Nb6MnTl [Pm-3] by PET-OMat-S (machine-learned potential) => shear modulus (Hill average) 31.89 GPa, Young's modulus (Hill average) 90.47 GPa, elastic constant C11 328.1 GPa, elastic constant C12 114.0 GPa, elastic constant C44 9.65 GPa, Poisson's ratio (Hill average) 0.419
Al2Ga3As5 [Imm2, No. 44] by DFT (r2SCAN) => formation energy -0.53 eV per atom
V9O17 [P-1, No. 2] by SevenNet-l3i5 (machine-learned potential) => volume 10.5 Å³ per atom; vs experiment: volume 9.96 Å³/atom (diffraction)
CaWS4 [P2/c, No. 13] by SCAN => computed band gap 0.59 eV